ordered Sc<sub>3</sub>Ga<sub>0.25</sub>Al<sub>0.75</sub> in P4/mmm, neutral vacant scandium site (Va<sub>Sc</sub>) (site 5 of 5), periodic cell with 32 atoms; DFT (PBEsol); density of electronic states g(E) within roughly 0.4 eV on either side of the Fermi level 1.248 states/eV per atom
Zn<sub>3</sub>Ta<sub>2</sub>O<sub>8</sub> in C2/c, cadmium substitutional on zinc (Cd<sub>Zn</sub>) (site 1 of 2), on 1 of 6 sublattice sites; r2SCAN+D3(BJ); calculated widest band gap in the vicinity of the Fermi level 4.027 eV; calculated E<sub>gap</sub> (HOMO-LUMO) 4.027 eV [experiment: undoped Zn3Ta2O8 (C2/c): band gap = 4.5 eV (powder, UV-Vis diffuse reflectance)]